DFT results

Task: estimate the MS0 result for A15 Cr3Rh.
Answer: volume per atom 11.9 A^3/atom

When ZnAs2 (P21/c) is measured, the volume is 23.29 Å³/atom (diffraction).
Task: estimate the PBEsol result for ZnAs2 (zinc diarsenide) (space group I4_122).
Answer: volume per atom 20.9 A^3/atom

Q: What does PBEsol give for Mo2SiP (space group Pmc21) (1 + 1 superlattice)?
A: The volume per atom is 14.4 A^3/atom.

Task: estimate the r2SCAN+rVV10 result for V2CoIrNi2Si6 (space group Pc) (2 + 2 superlattice).
Answer: volume per atom 13.6 A^3/atom

Q: What does LDA give for AlSe (aluminum monoselenide) (space group Fm-3m)?
A: The volume per atom is 19.4 A^3/atom.

Q: What does MACE-MPA-0 (machine-learned potential) give for Lu3InC (space group Pm-3m)?
A: The volume per atom is 22.0 A^3/atom.

When Ca3SnO (Pm-3m) is measured, the volume is 22.59 Å³/atom (diffraction).
Task: estimate the HSE06 result for antiperovskite Ca3SnO (space group Pm-3m).
Answer: volume per atom 22.6 A^3/atom

Task: estimate the PET-OMat-S (machine-learned potential) result for La2CoNiCu2Si4 (space group P2_1/m) (2 + 2 superlattice).
Answer: volume per atom 16.6 A^3/atom

Task: estimate the r2SCAN+rVV10 result for TiNb (space group P-3m1) (2 + 2 superlattice).
Answer: volume per atom 17.8 A^3/atom

Q: What does PBEsol give for Mn3Co (space group P-6m2)?
A: The volume per atom is 10.2 A^3/atom.

Task: estimate the Stillinger-Weber (force field) result for ZnCd5Se2Te4 (space group P3m1).
Answer: volume per atom 30.9 A^3/atom

Task: estimate the r2SCAN result for Zr2Pd4ZnGa (space group P-3m1) (1 + 1 superlattice).
Answer: volume per atom 17.0 A^3/atom